{"formula": "monoclinic KMg5InO7", "sg": "P2/m", "xc": "HSE06", "calculated smallest direct band-gap energy Eg,dir [eV]": 4.73}
{"formula": "Na3NbO4", "sg": "I-43m", "xc": "r2SCAN", "atomic volume [A^3/atom]": 12.1, "experiment": "Na3NbO4 (C2/m): volume = 12.16 Å³/atom (20 K, diffraction)"}
{"formula": "cubic HfPt2", "sg": "Fm-3m", "case": "(311) surface plane", "xc": "r2SCAN", "remark": "perhaps lowered by a distortion", "surface energy σ [J/m^2]": 1.04}
{"formula": "Mg2Ti3Ta4N9", "sg": "R-3m", "xc": "r2SCAN", "ρ_calc [g/cm^3]": 9.44, "E_hull (compound itself excluded from the hull) [meV per atom]": 161, "energy of cohesion [eV per atom]": 6.56, "density of states at the Fermi energy [per eV per atom]": 0.26}